Calculated properties

[HSE06] scheelite WCaO₄: calculated band gap E_g = 5.83 eV
[HSE06] FeMo₂₀Si₄₂ [P2, monoclinic]: calculated band gap E_g = 0.18 eV
[r²SCAN] Ga₅Ni₄Co₃ [P3m1, trigonal]: calculated band gap E_g = 0.00 eV
[r2SCANh] Sn₁₄Ti₄PtPdO₄₀ [P1̄, triclinic]: calculated band gap E_g = 2.05 eV
[r²SCAN] Fe₃Mn₂Sb₄ [P4₂/m, tetragonal]: calculated band gap E_g = 0.00 eV
[r²SCAN] CsAu4Sb12 [Im-3]: calculated band gap E_g = 0.00 eV
[HSE06] RuP [Pnma, orthorhombic]: calculated band gap E_g = 0.00 eV
[HSE06] Al₂Ga₄O₉ [C2/m, monoclinic]: calculated band gap E_g = 4.41 eV
[HSE06] Ca₄Sb₂Se₃Cl₂ [R3̄m, rhombohedral]: calculated band gap E_g = 1.85 eV
[r²SCAN] Hf₂KN₃ [P3̄m1, trigonal]: calculated band gap E_g = 2.11 eV
[G0W0 with spin-orbit coupling] SnZn₂GeP₄ [I4̄, tetragonal]: calculated band gap E_g = 1.91 eV
[HSEsol] Zn₁₅Ca₆Sb₁₄ [P3, trigonal], without spin polarization: calculated band gap E_g = 0.25 eV
[r²SCAN] ZnBaSiO₄ [P6₃, hexagonal]: calculated band gap E_g = 4.29 eV
[HSE06] NbAcO₄ [I4̄, tetragonal]: calculated band gap E_g = 5.80 eV
[GW (G₀W₀@r2SCAN)] HoWO4Cl [C2/m] (remark: 4f levels left out): calculated band gap E_g = 6.08 eV
[HSE06] wolframite-type TaGaO₄: calculated band gap E_g = 5.17 eV [expt.: band gap 4.61 eV (powder, diffuse reflectance)]
[HSE06] La3AsTe3 [R3c]: calculated band gap E_g = 1.29 eV
[HSE06] Mg₁₅CaGe₁₆AsN₃₁ [P1, triclinic]: calculated band gap E_g = 3.39 eV
[r2SCAN+rVV10] Ga₂KGe [P4/nmm, tetragonal]: calculated band gap E_g = 0.00 eV
[HSE06] Ga₂CaTe₄ [I4̄, tetragonal]: calculated band gap E_g = 2.34 eV
[HSE06] Ag₂Rb₁₃P₅ [Cmcm, orthorhombic]: calculated band gap E_g = 0.75 eV
[HSE06] Cu₃LiSiTe₂Se₂ [Pnma, orthorhombic]: calculated band gap E_g = 1.36 eV
[HSE06+D3] SnAl₂ZnAs₄ [I4̄2m, tetragonal]: calculated band gap E_g = 1.72 eV
[DD-r2SCANH with spin-orbit coupling] Mg₃As₂ [I4̄2d, tetragonal]: calculated band gap E_g = 2.33 eV [expt.: Mg3As2 (cubic, Ia-3): band gap 2.6 eV]